Within HSE, GaInAsP (space group R3m, no. 160) is found to have a formation energy of -0.39 eV per atom.

Tc2WSi (space group Fm-3m, no. 225) was studied in r²SCAN, where its formation energy equals -0.32 eV per atom.

When SnBi4Te7 (P-3m1) is measured, the formation enthalpy is -255.8 kJ/mol, or -0.2209 eV/atom (298 K, EMF). Within HSE06+D3, SnBi4Te7 (space group P-3m1, no. 164) is found to have a formation energy of -0.27 eV per atom.

Within HSEsol, AuAsO4 (space group C2/c, no. 15) is found to have a formation energy of -0.77 eV per atom.

Y3Si2 (space group P4/mbm, no. 127) was studied in optB86b-vdW, where its formation energy equals -0.77 eV per atom.

Within r²SCAN, InLa3Te2 (space group C2/m, no. 12) is found to have a formation energy of -1.42 eV per atom.

CoLi2O2F (space group P-3m1, no. 164) was studied in r²SCAN+U, where its formation energy equals -2.19 eV per atom.

Within r²SCAN+rVV10, CoSeBr (space group Pmmn, no. 59) is found to have a formation energy of -0.40 eV per atom.

Within HSE, In2Zn3Te6 (space group R3, no. 146) is found to have a formation energy of -0.53 eV per atom.

Within r²SCAN, MgFeC2 (space group Amm2) is found to have a formation energy of 0.25 eV per atom.

ZnCu2Zr (space group Fm-3m, no. 225) was studied in r²SCAN, where its formation energy equals -0.25 eV per atom.

Within r²SCAN+rVV10, In3PTe3 (space group Pmn21, no. 31) is found to have a formation energy of -0.38 eV per atom.

Within HSE, Mg2Ga2Te2S3 (space group P-3m1) is found to have a formation energy of -1.00 eV per atom.

Within r²SCAN, CoReB (space group Pnma, no. 62) is found to have a formation energy of -0.22 eV per atom.

Within r²SCAN, Th2CN (space group R-3m, no. 166) is found to have a formation energy of -1.10 eV per atom.

RuMoNb6 (space group I4/mmm, no. 139) was studied in r²SCAN+rVV10, where its formation energy equals -0.17 eV per atom.

Within r²SCAN+U, CaCr3P4O14 (space group P21/c, no. 14) is found to have a formation energy of -2.50 eV per atom.

Within r²SCAN, Sn3Ca7N2 (space group Cmmm, no. 65) is found to have a formation energy of -0.95 eV per atom.

Measurements on As2Se3 (P21/c) find a formation enthalpy of -85.9 kJ/mol (at 298 K, by fluorine combustion calorimetry). α-As2Se3 was studied in r²SCAN+rVV10, where its formation energy equals -0.14 eV per atom.

Within r²SCAN, CoMnB3 (space group Cmcm, no. 63) is found to have a formation energy of -0.29 eV per atom.

Within r²SCAN, WMgSr2O6 (space group C2/m, no. 12) is found to have a formation energy of -3.02 eV per atom.

Within HSE, HgLi2SiSe4 (space group I-42m, no. 121) is found to have a formation energy of -0.84 eV per atom.

Sr4As2O (space group I4/mmm, no. 139) was studied in r²SCAN, where its formation energy equals -1.85 eV per atom.

CaLaC (space group C2/m) was studied in r²SCAN, where its formation energy equals -0.18 eV per atom.